Within r²SCAN+rVV10, S1 Si2 Te1 (P1) is found to have a cell volume per atom of 26 Å³ per atom.

Within hybrid DFT (HSE06), KSnF3 (Pnma) is found to have an absolute Raman efficiency of the dominant line above 50 cm⁻¹ at the HSE06 level of 17.4 10⁻⁹ per cm and steradian, a total Raman scattering efficiency above 50 cm⁻¹ (HSE06, LO modes excluded) of 116.5 10⁻⁹ per cm and steradian, a fraction of the total integrated Raman intensity in the strongest peak (HSE06) of 15 % and a maximum phonon frequency ω$_{max}$ at Γ (HSE06, no NAC) of 486 cm⁻¹.

Within r²SCAN+rVV10, niobium dioxide(110) surface (I4$_1$/a) is found to have a surface formation energy of 1.3 J/m^2.

Within Boltzmann equation in r²SCAN, B2 Be2 O5 (P2$_1$) (temperature: 300) is found to have an orientation-averaged phonon thermal conductivity at room temperature from r²SCAN Boltzmann transport calculations of 77.36 W/m·K, a smallest principal value of the lattice thermal conductivity tensor at room temperature calculated with the r²SCAN functional of 63.0 W/m·K, a r2SCAN Boltzmann-transport lattice thermal conductivity anisotropy (highest/lowest direction) at room temperature of 1.61, a mean relative phonon linewidth at room temperature (BTE, r2SCAN) of 0.30 % and a r2SCAN BTE coherent share of κ$_{lat}$ at room temperature of 0.36 %.

scheelite-type sodium periodate was studied in hybrid DFT (HSE06), where its calculated bandgap energy equals 3.9 eV.

Within DFT (r2SCAN), Mo1 Zn7 (Fm$\bar{3}$m) is found to have a ρ(300 K) for 8 nm × 8 nm wire from r2SCAN of 41.4 μΩ cm.

magnesium tin nitride (I$\bar{4}$2d) was studied in hybrid DFT (HSE06), where its calculated bandgap energy equals 2.2 eV. In the lab, MgSnN2 (alloy, Fm-3m) shows a band gap of 2.3 eV.

Cu2ZnAl (P4/mmm) was studied in DFT (r2SCAN), where its ρ(300 K) for 8 nm × 8 nm wire from r2SCAN equals 14.2 μΩ cm.

Ba6 Hf5 N1 O17 Ta1 (Pmmm) was studied in DFT (r2SCAN), where its enthalpy of formation equals -3.5 eV/atom.

Within r²SCAN+rVV10, Sb2 Sc3 Te1 (Immm) is found to have a cell volume per atom of 25 Å³ per atom.

Within r²SCAN+rVV10, Hf1 O6 Te2 (R$\bar{3}$) is found to have an enthalpy of formation of -1.9 eV/atom.

Within r²SCANh, S1 Te3 Zn4 (Pmn2$_1$) is found to have a calculated bandgap energy of 2.4 eV.